rock-salt SnTe (No. 225)
functional: GGA-PBE
Hill shear modulus: 27.93 GPa
VRH Young's modulus: 68.27 GPa
elastic constant C11: 116.9 GPa
elastic constant C12: 2.96 GPa
elastic constant C44: 16.57 GPa
Hill-averaged Poisson ratio: 0.222
expt.: shear modulus 20.8 GPa (isotropic average of measured elastic constants), Young's modulus 51.2 GPa (ultrasonic pulse echo), C11 112.5 GPa (298 K), C12 7.5 GPa (298 K), C44 11.72 GPa (298 K), Poisson's ratio 0.3 (ultrasonic pulse echo)

Ba₂PbZrO₆ (No. 123)
functional: MACE-MPA-0 (machine-learned potential)
Hill shear modulus: 64.83 GPa
VRH Young's modulus: 164.6 GPa
elastic constant C11: 223.3 GPa
elastic constant C12: 66.91 GPa
elastic constant C13: 67.65 GPa
elastic constant C33: 220.8 GPa